First-principles data

[rev-vdW-DF2] Sr2AgHg [Amm2]: polycrystalline shear wave velocity = 1.376 km s⁻¹, θD from elastic constants = 143.8 K
[HSE06+D3] Kr [Pm-3n], at 3 GPa: calculated lowest direct bandgap = 8.461 eV; vs experimental value: Kr (Fm-3m) at ambient pressure: band gap 11.6 eV (exciton series limit in absorption and reflection)
[HISS] HfZr2 [P6/mmm]: V/N = 22.9 A^3/atom
[DFT-PBEsol] BaPdGeSi2 [I4mm] (remark: without LO-TO splitting): ω_max(Γ) = 294 cm⁻¹
[r²SCAN+rVV10] HfV2WN4 [Pmm2] (remark: doubtful: it includes the strain energy of another functional's geometry): formation energy per atom = -1.23 eV atom⁻¹
[SCAN] ScGaAl2N4 [P3m1], uniaxial [0001] strain of -1%: V/N = 11.6 A^3/atom
[DFT-PBEsol] LiTlMoF6 [P312]: V/N = 16.5 A^3/atom
[HSEsol] Mg3RhGa2 [Immm] (remark: doubtful: it relaxed to a cell whose proportions differ from the given one's by over 8%): average DOS within approximately ±0.2 eV of the Fermi level = 0.338 states/eV per atom
[DFT-HSE06] CaIrSn [P4/nmm], at 4.5 GPa: V/N = 21.9 A^3/atom
[DFT-r2SCAN] Ir7Sn [Fm-3m]: calculated energy gap = 0.00 eV
[DFT-PBEsol] Cs3AuBr2 [I4/mmm]: formation energy per atom = -1.31 eV atom⁻¹
[PET-OMat-S+D3(BJ) (machine-learned potential)] LiAgS [Cmme]: compression modulus = 46 GPa
[DFT (LDA)] CdPtSn [F-43m]: V/N = 20.9 A^3/atom
[WC] Ti4CO [P2/m]: formation energy per atom = -1.36 eV atom⁻¹
[N12] RbZnAs [P4/nmm], using the KZnAs cell parameters: average DOS within approximately ±0.2 eV of the Fermi level = 0.046 states/eV per atom
[DFT-r2SCAN] BaYSe2F [P4/mmm], -3% isotropic strain within the (001) plane: strain along the (001) plane normal = 0.773 %
[DFT-HSE06] FePTe [P21/c], using the FeAsTe cell parameters: calculated energy gap = 1.92 eV
[DFT-r2SCAN] Cs2AgBr [P4/mmm]: formation energy per atom = -1.00 eV atom⁻¹
[LC-ωPBE] YScAlN3 [P3m1]: calculated lowest direct bandgap = 7.706 eV
[WC+SOC] NbVMo4 [Cmmm]: calculated energy gap = 0.00 eV
[rev-vdW-DF2] SrCuIn2Ge [I4mm], using the SrAuIn2Ge cell parameters: average DOS within approximately ±0.2 eV of the Fermi level = 0.239 states/eV per atom
[PET-MAD-S 1.6 (machine-learned potential)] HgBeZn2S2Se2 [P2], +4.5% shear strain between [001] and [010] (remark: without LO-TO splitting): ω_max(Γ) = 495 cm⁻¹
[DFT (LDA)] SrAlSi2 [P-3m1] (remark: doubtful: it includes the strain energy of another functional's geometry): formation energy per atom = -0.35 eV atom⁻¹
[PBEsol+DMFT] Na3VS2Se2 [Cmm2]: maximum long-time d-shell magnetic moment in the paramagnetic phase = 0.026 μ_B, largest unscreened (instantaneous) d-shell local moment = 1.698 μ_B
[DFT-r2SCAN] ZrTa2MoB4 [Pmm2]: crystallographic density Dx = 10.69 g cm⁻³, average nearest-neighbor distance = 2.135 Å, unit-cell edge length a = 3.153 Å, lattice parameter b = 3.300 Å, c lattice constant = 8.842 Å, mean distance between the molybdenum site and the 7 closest atoms = 2.416 Å
[vdW-DF-C09] Ta4P4Te3Se [C2] (remark: doubtful: it includes the strain energy of another functional's geometry): mixing enthalpy with respect to Immm TaPSe and Immm TaPTe = 16.03 meV/atom
[DFT-PBEsol] PtNi3O6 [R3]: wavenumber of the lowest-lying optical phonon at the Brillouin zone centre (negative if imaginary) = 178.1 cm⁻¹
[MACE-MPA-0+D3(BJ) (machine-learned potential)] Y2ScCu2AgO6 [C2]: polycrystalline shear wave velocity = 2.552 km s⁻¹, θD from elastic constants = 347.1 K
[PET-OMat-S (machine-learned potential)] Ga3B4Sb7 [R3m] (remark: metallic, and in good metals electrons carry most of the heat; the lattice part leaves out scattering by electrons, so may be too high): wavenumber of the lowest-lying optical phonon at the Brillouin zone centre (negative if imaginary) = 25.44 cm⁻¹, lattice thermal conductivity at 300 K, averaged over x, y and z = 8.222 W/m-K, κL (⊥ c, 300 K) = 10.68 W/m-K, lattice thermal conductivity κL along c at 300 K = 3.308 W/m-K, average lattice thermal conductivity of the isotopically pure crystal at 300 K = 8.532 W/m-K
[DFT-PBEsol] KLiZnSe2 [I-4m2] (remark: without LO-TO splitting): ω_max(Γ) = 380 cm⁻¹
[DFT-r2SCAN] TaMn4Ru [F-43m], under biaxial strain of +2% in the (111) plane, other dimensions fixed: average DOS within approximately ±0.2 eV of the Fermi level = 0.912 states/eV per atom, total energy per atom referenced to zero strain = 19.67 meV/atom, average of the two in-plane principal stresses (tension taken as positive) = 12.34 GPa
[B3PW91] AgAlSe2 [P-4m2]: calculated energy gap = 2.00 eV; vs experimental value: AgAlSe2 (I-42d): band gap 2.7 eV (powder, diffuse reflectance)